First-principles data

ordered HgS₀.₂₅Te₀.₇₅ (space group Pmm2, no. 25) by SevenNet-l3i5 (machine-learned potential) → formation energy -0.14 eV atom⁻¹
GeSi₄C₄Sn (space group P3m1, no. 156), -1% (10-10) biaxial strain by GFN1-xTB (tight binding) → cell volume per atom 13.4 Å³/atom
MgSn3O4 (space group P4mm) by r2SCAN → computed energy gap 1.34 eV
In5Al3N8 (space group C2/m) by PET-OMat-S (machine-learned potential) → formation energy -0.17 eV atom⁻¹
CsAu2I3 (space group Cmcm) by PBEsol (remark: doubtful: it includes the strain energy of another functional's geometry) → formation energy -0.62 eV atom⁻¹
fluorite-type nickel disilicide, +3% (111) biaxial strain by PBE → lattice parameter a 5.516 Å, mass density 4.554 g/cm³, mean nearest-neighbour distance 2.346 Å, shortest bond length from Ni to its first coordination sphere 2.346 Å, distance from nickel to the furthest atom in its first coordination sphere 2.403 Å, strain along the (111) plane normal -2.115 % [expt.: unstrained NiSi2 (Fm-3m): density = 4.83 g/cm³; unstrained NiSi2 (cubic Fm-3m): a = 5.406 Å (diffraction)]
Fe₂PrGe₂ (space group I4/mmm, no. 139), [100], [001] shear strain component = +1.12% by PBEsol (remark: doubtful) → average DOS within approximately ±0.2 eV of the Fermi level 1.412 states/eV per atom, spin polarization P close to the Fermi level 60.95 %, largest local magnetic moment (spin contribution) 1.882 μB, total energy per atom referenced to zero strain 0.464 meV per atom
ordered Cd₀.₅Zn₀.₅O (space group P-4m2, no. 115) by HSEsol → computed energy gap 1.31 eV
LiCoPO₄ (lithium cobalt phosphate) (space group I-4, no. 82) by PBEsol → cell volume per atom 11.8 Å³/atom [expt.: LiCoPO4 (Pnma): volume = 10.11 Å³/atom (300 K, diffraction)]
ordered Mg₀.₅Zn₀.₅O (space group R3m, no. 160), +1% (0001) biaxial strain by PBE → computed energy gap 1.60 eV [expt.: Mg0.5Zn0.5O (alloy): band gap = 4.5 eV (film, metastable solid solution)]
GaAl2B3N6 (space group Amm2), at 1 GPa by HSE06@PBE → computed energy gap 3.46 eV
H₄MnO₂Br₂ (space group C2/m, no. 12), +1% uniaxial deformation along [010] by HSE06 (remark: not the ground state) → net magnetization 0.56 μB per atom
BiCo₂NaO₆ (space group P4mm, no. 99) by r2SCAN → largest local magnetic moment (spin contribution) 2.970 μB
FePt2Cu (space group Pmmm), +2% uniaxial strain along [010], other dimensions held by PBEsol → mean nearest-neighbour distance 2.644 Å, shortest bond length from Fe to its first coordination sphere 2.644 Å, distance from iron to the furthest atom in its first coordination sphere 2.774 Å
Zr₂SrPbO₆ (space group Fm-3m, no. 225) by LDA+U → computed energy gap 2.99 eV
ordered GaAs₀.₄Sb₀.₆ (space group R3m, no. 160), biaxially strained by +2% in the (0001) plane, cell otherwise fixed by PBEsol → total energy per atom referenced to zero strain 8.280 meV per atom, ⟨σ_∥⟩ (tension positive) 2.550 GPa
NiAuO₂ (space group P6₃/mmc, no. 194) by PBE → net magnetization 0.23 μB per atom
ordered Zr₀.₅Ti₀.₅Se₂ (space group P-4m2, no. 115), 0.5 GPa by PBE+D3(BJ) (remark: doubtful: so small a gap may close between the k-points) → computed energy gap 0.03 eV
Ni₂OSBr₂ (space group Pmm2, no. 25), 4.5 GPa by rev-vdW-DF2 → cell volume per atom 16.8 Å³/atom
Mn₂LaGe₂ (space group I4/mmm, no. 139) by PET-OMat-S (machine-learned potential) → cell volume per atom 18.3 Å³/atom
Cu₂SrO₂ (space group I4₁/amd, no. 141), +1% (001) biaxial strain by PBE → strain along the (001) plane normal -0.704 %
Hf₃Se₅S, 2D form, under an in-plane biaxial strain of +1.6% by SevenNet-l3i5+D3(BJ) (machine-learned potential) → total energy per atom referenced to zero strain 4.904 meV per atom, avg. in-plane σ_2D (tension > 0) 1.198 N/m
CdPbTe₂ (space group R-3m, no. 166) by PET-OMAD-S (machine-learned potential) → cell volume per atom 29.9 Å³/atom
Ga₄Te₂SeS (space group P3m1, no. 156), biaxially strained by +2.4% in the (0001) plane, cell otherwise fixed by PBEsol0 (remark: doubtful: the step to a band edge, which was taken from another method's bands, may not hold here) → computed energy gap 0.91 eV
IrS₂ (iridium disulfide) (space group Pnma, no. 62) by r2SCAN → computed lowest direct band-gap energy E_dir 0.726 eV [expt.: optical gap = 0.9 eV (300 K, direct)]
Si₂N₂O (disilicon dinitride oxide) (space group Imm2, no. 44) by SevenNet-l3i5 (machine-learned potential) → formation energy -1.64 eV atom⁻¹ [expt.: Si2N2O (Cmc21): formation enthalpy = -888 kJ/mol (powder, 298.15 K, Knudsen-cell mass spectrometry)]
L12 ZnPt₃ by PBE (remark: doubtful) → average DOS within approximately ±0.2 eV of the Fermi level 0.836 states/eV per atom
ordered Sn₀.₁Ge₀.₉ (space group Imm2, no. 44), +1.5% uniaxial deformation along [100] by PBEsol → cell volume per atom 24.2 Å³/atom
ordered Ge₀.₈₁₂₅Si₀.₁₈₇₅ (space group Cm, no. 8), -1.5% uniaxial deformation along [010] by PBE → cell volume per atom 23.0 Å³/atom
Ta₂C (tantalum hemicarbide) (space group Fd-3m, no. 227) by PBE (remark: doubtful: the cell is unstable against strain in DFT) → elastic stiffness c11 184.8 GPa, elastic stiffness c12 271.1 GPa, elastic stiffness c44 34.69 GPa
AuCa₂As (space group Fm-3m, no. 225), +3% (110) biaxial strain by r2SCAN → total energy per atom referenced to zero strain 12.83 meV per atom, ⟨σ_∥⟩ (tension positive) 2.675 GPa
ZnF₂ (zinc fluoride) (space group P6₂22, no. 180) by PBEsol → cell volume per atom 22.5 Å³/atom [expt.: ZnF2 (P42/mnm): volume = 11.55 Å³/atom (diffraction)]